Simulation summary

## Pb2GeSn in P-4m2, No. 115
r2SCAN results
volume: 35.2 Å³/atom

## CdAg2Ni2Ge in P-6m2, No. 187
revPBE results
density of states within about 0.2 eV of the Fermi level: 0.538 states/eV per atom

## Fe2BiTiO6 in R3, No. 146
PW91 results
magnetic moment: 0.01 μB/atom

## Mg2SO in P4/mmm, No. 123, biaxially strained by +1% in the (001) plane
TASK results
calculated band gap: 5.51 eV

## Hf3ZrSi4 in Pmm2, No. 25
rSCAN results
remark: doubtful
density of states within about 0.2 eV of the Fermi level: 0.410 states/eV per atom

## TiZnLi2H8 in P-1, No. 2, uniaxial strain ε = -3% along [001]
PBE0 results
calculated band gap: 3.03 eV

## wurtzite cadmium(II) telluride
GW (G₀W₀@PBE) results
calculated smallest direct gap: 1.491 eV
measured: CdTe (P63mc): band gap 1.47 eV (film, UV-Vis absorption)

## Ca3P2As4I4 in P3m1, No. 156
PBEsol results
remark: doubtful: it includes the strain energy of another functional's geometry
formation energy: -0.30 eV/atom

## AlGaN2 in P3m1, No. 156, (0001) in-plane biaxial strain of +1%, no out-of-plane cell relaxation
HSE06@PBE results
calculated smallest direct gap: 3.836 eV

## In2Ga2AsSb3 in Cm, +1.5% biaxial strain in the (001) plane
PBEsol results
volume: 30.4 Å³/atom

## Ir3Co in Pmmm, No. 47
r2SCAN results
density of states within about 0.2 eV of the Fermi level: 0.914 states/eV per atom
spin polarisation near the Fermi level: -9.61 %
largest spin moment on one atom: 1.789 μB

## Nb3Mn2CoB in Fd-3m
PBE results
formation energy: -0.15 eV/atom